When Mg4TeSe3 in Pm-3m is calculated with PBEsol0 (remark: doubtful: it includes the strain energy of another functional's geometry), the ΔE_mix vs. Fm-3m MgSe and Fm-3m MgTe is 46.81 meV per atom. When Co2 Si2 Y1 in #139 (constrained to the YAu2Si2 lattice) is calculated with optB88-vdW, the computed E_gap is 0.0 eV. When Bi1 In1 O6 Sb2 in #7 is calculated with PBEsol, the cell volume per atom is 18 Å^3/atom. We ran HSE06 on Br1 Cs2 I1 K2 O1 in #107 and found that its average electron effective mass is 0.38 m_e. When Cu1 Ga1 Se1 Te1 in #24 is calculated with LDA (remark: without LO-TO splitting), the highest optical phonon frequency at Γ is 229 1/cm. When Ge2 Ni1 Ru1 Sr1 in #119 is calculated with MACE-MPA-0 (machine-learned potential), the enthalpy of formation is -0.5 eV/atom. We ran r²SCAN+SOC on chalcopyrite CuTlSe2 and found that its cell volume per atom is 26 Å^3/atom. When CuTlSe2 (I-42d) is measured, the volume is 24.81 Å³/atom (diffraction). When HfTi3Zn2 in P-3m1 (on the lattice of HfTi3Al2) is calculated with PBEsol, the density of electronic states g(E) within roughly 0.2 eV on either side of the Fermi level is 1.495 states/eV per atom, the electron spin polarization in an energy window around EF is -10.54 % and the maximum local spin moment is 0.464 Bohr magnetons. We ran CHGNet 0.3.0 (machine-learned potential) on ordered GeZr0.5Ti0.5O4 in #44 and found that its cell volume per atom is 11 Å^3/atom. We ran PBEsol on Bi1 Na1 O6 Ti2 in #99 and found that its lowest ω_opt(Γ) (< 0 if imaginary) is 72.18 1/cm. When Ti6PtSn2 in P-62m is calculated with HSE06, the density of electronic states g(E) within roughly 0.2 eV on either side of the Fermi level is 0.609 states/eV per atom. We ran optB88-vdW on ordered Sn0.5Si0.125Ge0.375 in #156 and found that its enthalpy of formation is 0.1 eV/atom. We ran PBEsol on F6 Fe1 In1 in #148 (remark: not the ground state) and found that its enthalpy of formation is -2.3 eV/atom. When MoPt2-type VPt2 ((010)-plane biaxial strain: -1.5%) is calculated with PBEsol+DMFT, the largest long-lived d-shell local moment in the paramagnetic state is 0.284 Bohr magnetons, the largest equal-time local magnetic moment of any d shell is 1.899 Bohr magnetons and the QP mass enhancement is 1.244. When BaSrGa4O8 in P-31m is calculated with HSE06, the computed E_gap is 4.6 eV. We ran r2SCAN on N2 Y1 Zr1 in #12 and found that its unit-cell parameter a is 5.760 Å, its lattice constant b is 3.325 Å, its lattice parameter c is 5.819 Å, its theoretical density is 6.571 g/cm³, its mean distance to the closest neighbouring atom is 2.332 Å and its mean separation ⟨d⟩ between zirconium and its 6 closest neighbors is 2.301 Å.